[PBE] Zn5HgS3Te3 in P3m1: volume = 25.8 Å³/atom
[PET-OMat-S (machine-learned potential)] Sn4GeSi3 in Pmm2, +1.2% biaxial strain in the (010) plane: volume = 28.8 Å³/atom
[PET-OMAD-S+D3(BJ) (machine-learned potential)] BN in F-43m: volume = 5.8 Å³/atom; vs observed: volume 5.91 Å³/atom (diffraction)
[CHGNet 0.3.0+D3(BJ) (machine-learned potential)] Hf1 O6 Si1 Zr1 in P2, +1.5% uniaxial strain along [010]: volume = 20.8 Å³/atom
[PBE] L12 Pd₃Pt: volume = 15.3 Å³/atom
[PET-MAD-S 1.6 (machine-learned potential)] hexagonal HfRuP, -1% biaxial strain in the (11-20) plane: volume = 14.8 Å³/atom
[rigid-ion Morse (force field)] Ba2 O6 Ti1 Zr1 in Pmm2 (remark: doubtful): volume = 13.9 Å³/atom
[LDA] Fe4Co3Pd in P4/mmm, P4/mmm order with 33% unlike pairs: volume = 11.2 Å³/atom
[PBEsol] Cu3 P1 S4 in Pm: volume = 17.2 Å³/atom; vs observed: Cu3 P1 S4 (Pmn21): volume 17.52 Å³/atom (diffraction)
[MACE-MPA-0 (machine-learned potential)] cubic SrF2 in Fm-3m, -0.8% biaxial strain in the (110) plane: volume = 16.8 Å³/atom; vs observed: unstrained SrF2 (Fm-3m): volume 16.26 Å³/atom (diffraction)
[MACE-MPA-0 (machine-learned potential)] Ge1 Ni2 Pd2 Si3 in Pm, -0.75% biaxial strain in the (010) plane: volume = 13.8 Å³/atom
[PET-MAD-S 1.6 (machine-learned potential)] LiCdAuSn in F-43m: volume = 19.0 Å³/atom
[GFN1-xTB (tight binding)] Al2PAs in P3m1, +2% biaxial strain in the (0001) plane: volume = 22.1 Å³/atom
[PBE] As1 Cl1 Hg2 in R3m: volume = 32.3 Å³/atom
[PET-OMAD-S (machine-learned potential)] Ge3 Si13 in Cm, -0.8% biaxial strain in the (001) plane: volume = 20.3 Å³/atom
[PBEsol+D3(BJ)] chalcopyrite CuInSe₂ in I4̄2d: volume = 23.4 Å³/atom; vs observed: volume 24.30 Å³/atom (293 K, diffraction)
[PBEsol] Hf2 O9 Pb3 Sn1 in P4mm: volume = 13.9 Å³/atom
[PBEsol] Si1 Sn1 in Pmma, -1% biaxial strain in the (010) plane: volume = 26.4 Å³/atom
[LDA] Li2FeNi3O8 in R-3m: volume = 8.8 Å³/atom
[PBEsol] AlBN2 in Cm, +3% uniaxial strain along [010]: volume = 8.8 Å³/atom
[LDA+U] O4 Si1 Ti1 in P2: volume = 16.4 Å³/atom
[PBE] Cu3 Mg1 O4 in P4̄3m: volume = 11.9 Å³/atom
[GFN1-xTB (tight binding)] CuAu-ordered Ga₂PAs: volume = 23.2 Å³/atom
[PET-MAD-S 1.6 (machine-learned potential)] CdSnP2 in P3m1, +1% uniaxial strain along [11-20]: volume = 25.9 Å³/atom